Calculated properties

With HSE06 hybrid DFT, we obtain for NiFeCrO4 (space group P21) a calculated smallest direct band-gap energy Eg,dir of 3.15 eV.
With HSE06 hybrid DFT, we obtain for MgCdPdO4 (space group Imma) a calculated smallest direct band-gap energy Eg,dir of 2.39 eV and a calculated Eg (with SOC) of 2.27 eV.
With HSE06 hybrid DFT, we obtain for Na3ThP3O11 (space group P-1, #2) a calculated smallest direct band-gap energy Eg,dir of 7.18 eV, a calculated Eg (with SOC) of 7.05 eV and a calculated minimum direct band gap with spin-orbit coupling of 7.18 eV.
Calculations on RbScSe2O6 (space group P63mc, #186) with GW (G₀W₀@r²SCAN) yield a calculated smallest direct band-gap energy Eg,dir of 7.38 eV, a quasi-particle pole strength at the valence band top of 0.78, a quasiparticle weight at the conduction band minimum of 0.79, a calculated Eg (with SOC) of 7.34 eV and a calculated minimum direct band gap with spin-orbit coupling of 7.37 eV. In the lab, RbScSe2O6 (P63mc) shows an optical gap of 4.9 eV (298 K, UV-vis diffuse reflectance).
With HSE06 hybrid DFT, we obtain for InPtHfLi (space group F-43m, #216) a calculated smallest direct band-gap energy Eg,dir of 2.28 eV, a calculated Eg (with SOC) of 1.41 eV and a calculated minimum direct band gap with spin-orbit coupling of 2.20 eV.
Calculations on Li3N2H16B3 (space group P21, #4) with HSE06 hybrid DFT yield a calculated smallest direct band-gap energy Eg,dir of 7.69 eV and a calculated Eg (with SOC) of 7.57 eV.
With HSE06 hybrid DFT, we obtain for CrMnAsO6 (space group P42nm, #102) a calculated smallest direct band-gap energy Eg,dir of 2.61 eV.
With HSE06 hybrid DFT, we obtain for Zn2Cr2O7 (space group C2/c) a calculated smallest direct band-gap energy Eg,dir of 1.61 eV.
With HSE06 hybrid DFT, we obtain for Ba4Zr3O10 (space group I4/mmm) a calculated smallest direct band-gap energy Eg,dir of 4.89 eV and a calculated Eg (with SOC) of 4.68 eV.
With HSE06 hybrid DFT, we obtain for Ga2CdTeSe3 (space group P1, #1) a calculated smallest direct band-gap energy Eg,dir of 2.18 eV, a calculated Eg (with SOC) of 2.04 eV and a calculated minimum direct band gap with spin-orbit coupling of 2.04 eV.
With HSE06 hybrid DFT, we obtain for DySrF5 (space group C2/c, #15) (remark: 4f levels left out) a calculated smallest direct band-gap energy Eg,dir of 9.48 eV.
With r2SCAN meta-GGA, we obtain for Ba2InPuO6 (space group P-1) a calculated smallest direct band-gap energy Eg,dir of 1.19 eV and a calculated Eg (with SOC) of 1.16 eV.
With HSE06 hybrid DFT, we obtain for 75R-SiC (space group R3m) a calculated smallest direct band-gap energy Eg,dir of 4.09 eV and a calculated Eg (with SOC) of 2.86 eV. Measurements on SiC (cubic, F-43m) find a smallest direct gap of 6.0 eV (300 K). Measurements on SiC (phase not stated) find a band gap of 3.26 eV.
Calculations on Al2CuO4 (space group Fd-3m, #227) with HSE06 hybrid DFT yield a calculated smallest direct band-gap energy Eg,dir of 2.93 eV.
Calculations on C-type Tm2Si2O7 with HSE06 hybrid DFT (remark: 4f levels left out) yield a calculated smallest direct band-gap energy Eg,dir of 6.63 eV.
Calculations on RbNaSnO3 (space group C2/c) with HSE06 hybrid DFT yield a calculated smallest direct band-gap energy Eg,dir of 3.76 eV, a calculated Eg (with SOC) of 3.75 eV and a calculated minimum direct band gap with spin-orbit coupling of 3.75 eV.